With DFT (r2SCAN), we obtain for orthorhombic CuAu₃La₂ (Pmm2) a formation energy of -0.75 eV/atom. Calculations on tetragonal CdZnHfSc (P4mm) with PET-OMat-S (machine-learned potential) yield a formation energy of -0.19 eV/atom. With DFT (r2SCAN), we obtain for monoclinic CoSi (cobalt monosilicide) (C2/m) a bulk modulus of 237 GPa. In the lab, CoSi (P213) shows a bulk modulus of 207 GPa. With DFT (r2SCAN), we obtain for orthorhombic ZrHgCu₂Se₂Te₂ (Fmm2) ((100) plane strained biaxially by +2%) a longest distance from Se to its first shell of neighbours of 2.774 Å and a strain normal to the (100) plane of -2.065 %. Calculations on chalcopyrite zinc tin diarsenide ((001) plane strained biaxially by -0.5%) with PET-MAD-S 1.6 (machine-learned potential) yield an energy relative to the unstrained cell of 0.331 meV/atom and a mean in-plane stress, positive in tension of -0.424 GPa. Calculations on L12 Pd₃Ti ((001) plane strained biaxially by +2%) with WC (remark: without LO-TO splitting) yield a highest zone-center phonon frequency of 224 cm-1. Calculations on tetragonal Ca₂GeTe₂F₂ (P-4m2) with DFT-PBEsol yield a mean electron effective mass of 1.65 m_e. Calculations on monoclinic ZrSSe (P2₁/m) with rev-vdW-DF2 yield a theoretical smallest direct gap of 0.713 eV. With DFT (r2SCAN), we obtain for tetragonal MgPb₆Se₇ (I4/mmm) a mean electron effective mass of 0.26 m_e. Calculations on monoclinic Cs₄TeSeS₄ (Cm) with DFT (LDA) yield a formation energy of -0.94 eV/atom. Calculations on rhombohedral HgCd₄SSe₄ (R3m) ((0001) biaxial strain, ε∥ = +1.6%, ε⊥ = 0) with DFT (LDA) yield an energy relative to the unstrained cell of 6.118 meV/atom and a mean in-plane stress, positive in tension of 2.248 GPa. With DFT (LDA), we obtain for PdGa2S4 (C2/m) a theoretical band gap of 0.00 eV. Calculations on Pb3Zn2SeTe4 (R3m) with PET-OMAD-S (machine-learned potential) yield a volume of 35.4 Å³/atom. With PET-MAD-S 1.6+D3(BJ) (machine-learned potential), we obtain for Al3P2As (Imm2) a volume of 21.0 Å³/atom. With PET-OMat-S (machine-learned potential), we obtain for orthorhombic Ga₃ZrHf₂ (Cmmm) (remark: without LO-TO splitting) a highest zone-center phonon frequency of 210 cm-1. With DFT (r2SCAN), we obtain for MoNi4 (I4/m) a lattice constant a of 5.670 Å, a lattice constant c of 3.522 Å, a density of 9.698 g/cm³, a mean distance to the nearest neighbour of 2.507 Å and a mean distance from Mo to its 12 nearest neighbours of 2.524 Å. Experimentally, it has a = 5.73, c = 3.57 Å (D1a). Calculations on orthorhombic NbTaCN (Pmm2) with DFT-PBEsol yield a volume of 10.9 Å³/atom. With hybrid DFT (HSE06), we obtain for tetragonal Ga₃P₂As (I-4m2) (in the Al₃P₂As lattice) a theoretical band gap of 2.17 eV. Calculations on Al3Ga5P3As4Sb (Pm) with DFT-PBEsol yield a Vickers hardness (empirical estimate) of 6.375 GPa, a longitudinal speed of sound in a polycrystal of 5.427 km/s, a transverse speed of sound in a polycrystal of 3.111 km/s and an elastic Debye temperature of 364.7 K. Calculations on rhombohedral W₃Ti₂ (R-3m) ((0001) plane strained biaxially by +2%) with hybrid DFT (HSE06) yield a density of states within about 0.2 eV of the Fermi level of 0.840 states/eV per atom, an energy relative to the unstrained cell of 12.30 meV/atom and a mean in-plane stress, positive in tension of 6.314 GPa. With DFT (LDA), we obtain for GaSi2Ge (R3m) a density of states within about 0.2 eV of the Fermi level of 0.372 states/eV per atom and a mean Fermi velocity of 10.66 10⁵ m/s. With DFT (LDA), we obtain for monoclinic Ag₄SiGeS₆ (Cm) (remark: doubtful: it includes the strain energy of another functional's geometry) a formation energy of -0.32 eV/atom. With hybrid DFT (HSE06), we obtain for monoclinic YHOSe (P2₁/m) ((001) plane strained biaxially by -1.5%) a theoretical smallest direct gap of 3.669 eV, an energy relative to the unstrained cell of 3.254 meV/atom and a mean in-plane stress, positive in tension of -2.091 GPa. With DD-r2SCANH+SOC, we obtain for monoclinic Tl₂Li₂STe₃ (C2) a theoretical band gap of 1.38 eV.